Computed values

When a neutral Al-on-Ru antisite (next to 4 Al, 4 Nb and 6 Ru) in NbRu₄CuAl₄ (Amm2) (relative to the pure elements, supercell of 40 atoms) is calculated with HSE (remark: doubtful: it includes the strain energy of another functional's geometry), the formation energy E_f is 1.80 eV.
We ran r²SCAN on Ta substituting for Cu in CaCuO2 (P4/mmm) (1 in 8) and found that its lattice constant a is 3.892 Å, its lattice parameter c is 3.159 Å, its mean distance between the dopant and its 4 nearest neighbours is 1.932 Å and its relative change in volume per atom is 2.901 %.
When a Se-for-P substitution (4-fold site) in Ca₂Pt₇GaP₃ (F222) (substituted fraction x = 1/12) is calculated with r²SCAN, the ΔE_sub is 0.69 eV.
We ran GAM on ZrNbTa₂Ge₂ (P4mm) and found that its volume is 17.8 Å^3/atom.
When S substituting for Se in MgCdZn2Se4 (I-42m) (1 in 16) is calculated with r²SCAN, the calculated largest eigenvalue gap in the neighborhood of the Fermi level is 1.930 eV and the calculated E_LUMO − E_HOMO is 1.930 eV.
When a neutral vacant Sc site (13-fold site) in Sc₅Pd₄Ge₆ (C2/m) (30-atom simulation cell) is calculated with GGA-PBEsol, the DOS within ~0.4 eV of EF is 0.430 states/eV per atom.
We ran SG4 on the (100) surface of Y5SbBi4 (Immm) (8.8 Å film) and found that its E_vac − EF is 3.75 eV.
We ran r²SCAN on K₂PdS₂ (Immm) and found that its volume is 24.2 Å^3/atom.
When the CoPt₄Ni(110) surface (P4/mmm) (t_film = 3.8 Å) is calculated with PET-OMat-S (machine-learned potential), the surface formation energy is 2.07 J m-2.
When the neutral O self-interstitial in Sr₂BiNbO₆ (R3) (relative to the pure elements, supercell of 30 atoms) is calculated with TPSS, the formation energy E_f is 0.42 eV.
We ran HSE on Ti₃N₄ (titanium(IV) nitride) (Pnma) and found that its crystal density is 4.818 g cm⁻³, its average nearest-neighbor distance ⟨dNN⟩ is 1.968 Å, its lattice constant a is 9.278 Å, its unit-cell edge length b is 2.987 Å, its lattice parameter c is 9.931 Å and its average distance d_avg from Ti to the 6 nearest atoms is 2.074 Å.
When Mn₄AlC₂As (P6̄m2) is calculated with HSE, the calculated electronic band gap is 0.00 eV.
When MoMn2Ga (P4/mmm) is calculated with GGA-PBEsol, the formation energy is -0.06 eV atom⁻¹.
Experimentally, NaAlSe2 (C2/c) has a volume of 24.88 Å³/atom (diffraction). When NaAlSe₂ (I4/mcm) is calculated with HSE, the volume is 23.1 Å^3/atom.
We ran r²SCAN on the Mg₅In₂Ga(100) surface (I4/mmm) (t_film = 8.9 Å) and found that its average nearest-neighbor distance ⟨dNN⟩ is 2.948 Å, its geometric slab thickness excluding atomic radii is 7.388 Å and its smallest interatomic separation is 2.807 Å.
We ran rigid-ion Morse (force field) on Mg₂ZrTiO₆ (P2₁/c) and found that its compression modulus is 179 GPa.
When a slab cut parallel to the (100) plane of LaCoNiP₂ (≈8 Å thick, La → Sc substitution at the outermost La sites) is calculated with GGA-PBEsol, the average nearest-neighbor distance ⟨dNN⟩ is 2.318 Å, the thickness d from the bottommost to the topmost atom is 5.981 Å and the dNN between a substituted site and the rest of the film is 2.770 Å.
We ran r2SCAN+SOC on La₂AuZnSi₂ (P6̄m2) and found that its formation energy is -0.84 eV atom⁻¹.
We ran r2SCAN+rVV10 on a Hf-for-Sc substitution in ScNbAs (P4/nmm) (substituted fraction x = 1/8) and found that its DOS within ~0.4 eV of EF is 0.510 states/eV per atom.
We ran r²SCAN on a S-for-As substitution (site 4 of 4) in In₂GaPAs₂ (Pm) (substituted fraction x = 1/8) and found that its calculated largest eigenvalue gap in the neighborhood of the Fermi level is 0.307 eV and its calculated E_LUMO − E_HOMO is 0.000 eV.
We ran r²SCAN on a Sn-for-Al substitution (site 2 of 4) in Mo₃Al₈ (C2/m) (substituted fraction x = 1/24) and found that its DOS within ~0.4 eV of EF is 0.190 states/eV per atom.
When a Nb-for-Mn substitution in L10 PtMn (substituted fraction x = 1/16) is calculated with HSE (remark: doubtful: it includes the strain energy of another functional's geometry), the ΔE_sub is 0.54 eV.
When a slab cut parallel to the (101̄0) plane of Ca₃MnGa₃Ge₂ (about 12 Å thick, orientation given in the ordered crystal's axes, with magnesium in place of the outermost calcium) is calculated with GGA-PBEsol, the average nearest-neighbor distance ⟨dNN⟩ is 2.720 Å, the thickness d from the bottommost to the topmost atom is 10.55 Å and the dNN between a substituted site and the rest of the film is 2.707 Å.
When Cd₃ZnTe₄ (Cm) is calculated with GGA-PBEsol, the formation energy is -0.37 eV atom⁻¹.